{"formula": "ZnCuNiRh", "sg": "F-43m", "xc": "HSE06 hybrid DFT", "remark": "doubtful: it includes the strain energy of another functional's geometry", "formation energy [eV per atom]": -0.12}
{"formula": "PdPtTe3S", "sg": "P3m1", "xc": "HSE06+D3(BJ)", "remark": "doubtful: it includes the strain energy of another functional's geometry", "formation energy [eV per atom]": -0.41}
{"formula": "RbCuH2", "sg": "Fd-3m", "xc": "GGA-PBEsol", "formation energy [eV per atom]": -0.11}
{"formula": "Sr2ZnPBi", "sg": "Cmc21", "xc": "GGA-PBEsol", "formation energy [eV per atom]": -0.82}
{"formula": "Bi2SbAs5Te6", "sg": "Pm", "xc": "DFT-LDA", "remark": "doubtful: it relaxed to a cell whose proportions differ from the given one's by over 8%", "formation energy [eV per atom]": -0.03}
{"formula": "Sn2Pb3S4Se", "sg": "I4mm", "xc": "DFT-LDA", "remark": "doubtful: it includes the strain energy of another functional's geometry", "formation energy [eV per atom]": -0.53}
{"formula": "Pd3Si4", "sg": "C2/m", "xc": "r2SCAN-L", "remark": "doubtful: it includes the strain energy of another functional's geometry", "formation energy [eV per atom]": -0.19}
{"formula": "Bi2Sr2O4BrCl", "sg": "Pm", "xc": "HSE06 hybrid DFT", "formation energy [eV per atom]": -2.05}
{"formula": "Sn2GaPtBa", "sg": "I4mm", "xc": "GGA-PBEsol", "formation energy [eV per atom]": -0.74}
{"formula": "Bi2Ag3CuO8", "sg": "P-1", "xc": "SevenNet-0 (machine-learned potential)", "formation energy [eV per atom]": -0.62}
{"formula": "SnAuNiSb", "sg": "P3m1", "xc": "DFT-LDA", "remark": "doubtful: it includes the strain energy of another functional's geometry", "formation energy [eV per atom]": -0.12}
{"formula": "Co6Pd", "sg": "I4/mmm", "xc": "PET-OMat-S (machine-learned potential)", "formation energy [eV per atom]": 0.04}
{"formula": "Ni3Sr2", "sg": "Cmce", "xc": "r2SCAN meta-GGA", "formation energy [eV per atom]": 0.04}
{"formula": "Ga3Cu3Pd", "sg": "P63/m", "xc": "GGA-PBEsol", "formation energy [eV per atom]": -0.26}
{"formula": "Zr3HfCN3", "sg": "P4mm", "xc": "HSE06 hybrid DFT", "remark": "doubtful: it includes the strain energy of another functional's geometry", "formation energy [eV per atom]": -1.66}
{"formula": "TaAgCu2SSe3", "sg": "Cm", "xc": "GGA-PBEsol", "formation energy [eV per atom]": -0.49}
{"formula": "GdNbO4 (gadolinium orthoniobate)", "sg": "P2/c", "xc": "r2SCAN meta-GGA", "formation energy [eV per atom]": -3.41}
{"formula": "Ca3SiO", "sg": "Imma", "xc": "revTPSS", "remark": "doubtful: it includes the strain energy of another functional's geometry", "formation energy [eV per atom]": -1.54}
{"formula": "indium orthovanadate-I", "xc": "DFT-LDA", "remark": "doubtful: it includes the strain energy of another functional's geometry", "formation energy [eV per atom]": -2.25}
{"formula": "MgSnBi2", "sg": "I-42d", "xc": "GGA-PBEsol", "formation energy [eV per atom]": 0.03}
{"formula": "Zn5S3Se2", "sg": "Imm2", "xc": "GGA-PBEsol", "formation energy [eV per atom]": -0.76}
{"formula": "NiIrGe2", "sg": "Pmc21", "xc": "GGA-PBEsol", "formation energy [eV per atom]": -0.36}
{"formula": "RhCo3Mg4Si2", "sg": "Amm2", "xc": "OFR2", "remark": "doubtful: it includes the strain energy of another functional's geometry", "formation energy [eV per atom]": -0.30}
{"formula": "Cu3Ag2Co3", "sg": "P3m1", "xc": "GGA-PBEsol", "formation energy [eV per atom]": 0.20}
{"formula": "In3Pd2", "sg": "P-3m1", "xc": "WC", "remark": "doubtful: it includes the strain energy of another functional's geometry", "formation energy [eV per atom]": -0.48, "measured": "formation enthalpy = -276.1 kJ/mol (powder, 320 K, tin solution calorimetry)"}
{"formula": "CoCuK2H6", "sg": "P-3m1", "xc": "DFT-LDA", "remark": "doubtful: it includes the strain energy of another functional's geometry", "formation energy [eV per atom]": -0.34}
{"formula": "SnZrHfS6", "sg": "R3", "case": "two-dimensional crystal, 1 monolayer", "xc": "SevenNet-l3i5+D3(BJ) (machine-learned potential)", "formation energy [eV per atom]": -1.17}
{"formula": "Al3N2As", "sg": "Cmc21", "xc": "r2SCAN meta-GGA", "formation energy [eV per atom]": -1.14}
{"formula": "Ti2ZrHfS8", "sg": "C2/m", "case": "two-dimensional crystal, 1 monolayer", "xc": "MACE-MPA-0+D3(BJ) (machine-learned potential)", "formation energy [eV per atom]": -1.42}
{"formula": "MgNi2H3", "sg": "Cmce", "xc": "PET-OMat-S (machine-learned potential)", "formation energy [eV per atom]": -0.21}
{"formula": "Pd4Cr", "sg": "I4/m", "xc": "MS1", "remark": "not the ground state; doubtful: it includes the strain energy of another functional's geometry", "formation energy [eV per atom]": -0.10}
{"formula": "IrZrP", "sg": "Pnma", "xc": "GAM", "remark": "doubtful: it includes the strain energy of another functional's geometry", "formation energy [eV per atom]": -1.06}